Simulation summary

Crystal & Symmetry & Theory & K$_{0}$ [GPa] & lab value \\
\hline
tetragonal WBaO$_{4}$ & I4$_{1}$/amd & r²SCAN & 57 & WBaO4 (I41/a): bulk modulus = 57 GPa \\
A-site-ordered perovskite Fe$_{4}$Cu$_{3}$LaO$_{12}$ & - & r2SCAN+U & 206 & bulk modulus = 133 GPa (volume against hydrostatic pressure) \\
tetragonal Ru$_{2}$SmSiP & I4mm & GGA-PBE & 154 & - \\
orthorhombic Ir$_{2}$SrB$_{2}$ & Fddd & GGA-PBE & 167 & - \\